Calculated properties

- MnS2 in No. 2, sheet, 1 layer: DFT-r2SCAN ionization potential 6.11 eV
- C40 TaSi2 in P6222: BLYP (remark: doubtful: it includes the strain energy of another functional's geometry) energy of formation -0.11 eV per atom [measured: formation enthalpy -119.2 kJ/mol, or -0.4118 eV/atom (298 K)]
- HfTaNbC3 in No. 156, neutral tantalum-on-hafnium antisite defect, 24-atom cell, from the pure elements: SevenNet-0 (machine-learned potential) defect formation energy 0.87 eV
- ordered In0.6Ga0.4 in No. 139, magnesium-for-indium substitution (12-fold site), 1 in 15: DFT (LDA) (remark: doubtful) density of states within about 0.4 eV of the Fermi level 0.360 states/eV per atom
- NiBrI in No. 160, tellurium-for-iodine substitution, 1 in 8: DFT (LDA) (remark: doubtful: the moment doesn't fit the electron count, so bands are partly filled on this k-mesh) theoretical gap between filled and empty levels 0.000 eV
- ordered SnS1.25Se0.75 in No. 8, sheet, 1 layer: optB88-vdW theoretical band gap 0.91 eV [measured: bulk SnS1.25Se0.75 (alloy, P-3m1): optical gap 1.71 eV (300 K, piezoreflectance)]
- LiBO2(110) slab in No. 122, 6.0 Å film: HSE06@PBE electron affinity 0.86 eV
- Ta2O5 in No. 65, nitrogen-for-oxygen substitution (site 3 of 3), under +0.8% of biaxial strain in the (001) plane, 5% N: DFT-PBEsol net spin moment of the cell 1 μB, largest spin moment on one atom 0.501 μB